Computed values

Li2ZnGe (F-43m) / MACE-MPA-0 (machine-learned potential) / volume 15 Å³/atom [experiment: volume 14.28 Å³/atom (diffraction)]
Li$_{2}$Mn$_{2}$Ge$_{2}$O$_{7}$ (Ama2) / PBE+U / magnetic moment per atom 0.0 μB/atom
Ni$_{5}$Co$_{3}$Al$_{8}$ (Pmmm) / PBEsol / magnetic moment per atom 0.1 μB/atom
Cs$_{2}$LiGaCl$_{6}$ (Fm$\bar{3}$m) / LDA (VWN) (remark: doubtful) / harmonic average of the effective mass of holes over crystal directions 1.299 m_e
Pb$_{5}$S$_{3}$Te$_{2}$ (I$\bar{4}$m2) / LDA (remark: doubtful) / m$_{e}$* 0.61 m_e
WMoAl10 (P312), at 4 GPa / r2SCAN / volume 15 Å³/atom
CdCuSSe (R3m), lattice parameters set to CdMnSSe values / PBEsol / density of states within about 0.4 eV of the Fermi energy 0.590 states/eV per atom
Na$_{2}$CoSi$_{2}$O$_{6}$ (Fdd2) / PBE+U / volume 13 Å³/atom
LiAlCl$_{4}$ (P$\bar{4}$2c) / PBEsol0 / computed band gap E$_{g}$ 7.6 eV
LaRh$_{2}$InSb (I4mm) / PBEsol / computed band gap E$_{g}$ 0.0 eV
B2 CoAl, lattice parameters set to CoFe values / PBE / average nearest-neighbor distance 2.468 Å / average of the 8 shortest interatomic distances from the Al site 2.468 Å
Tl$_{2}$OsCl$_{3}$Br$_{3}$ (Fmm2) / MACE-MPA-0 (machine-learned potential) (remark: without LO-TO splitting) / ω$_{max}$(Γ) 302 cm^-1
W$_{3}$MoSSe$_{7}$ (P3m1) / optB88-vdW / m$_{e}$* 0.55 m_e
Sn$_{3}$Si$_{5}$ (C2/c) / PBE0@PBE / computed E$_{g}$ (direct) 1.642 eV
monoclinic AlNbO$_{4}$, biaxially strained by -4.5% in the (001) plane, cell otherwise fixed / LDA / computed band gap E$_{g}$ 3.6 eV
PbTi$_{2}$SnO$_{6}$ (Fm$\bar{3}$m) / PBEsol (remark: without LO-TO splitting) / ω$_{max}$(Γ) 807 cm^-1
TiNbMo$_{4}$ (P2/m), under 1.5 GPa / PET-OMAD-S (machine-learned potential) / volume 16 Å³/atom
Na2TaNbO6 (Pmm2) / SCAN (remark: doubtful) / harmonic average of the effective mass of holes over crystal directions 1.588 m_e
GeSi$_{4}$C$_{4}$Sn (P3m1) / PBE / volume 13 Å³/atom
Tl$_{2}$BiSbTe$_{4}$ (C2/m) / PET-OMat-S (machine-learned potential) / Voigt–Reuss–Hill shear modulus 12.82 GPa / Young's modulus (Voigt–Reuss–Hill average) 33.27 GPa
GeSi$_{13}$ (Cm), (001) biaxial strain, ε = -3% / MACE-MPA-0 (machine-learned potential) / volume 20 Å³/atom
half-Heusler ScNiBi / LDA / wavenumber of the lowest-lying optical phonon at the Brillouin zone centre (negative if imaginary) 192.0 cm^-1
MnPt$_{6}$Ni$_{5}$ (P4/mmm) / PBE / volume 14 Å³/atom
MgZnO$_{2}$ (Cmmm), biaxially strained by +1.6% in the (001) plane, cell otherwise fixed / rigid-ion Morse (force field) / wavenumber of the lowest-lying optical phonon at the Brillouin zone centre (negative if imaginary) 72.45 cm^-1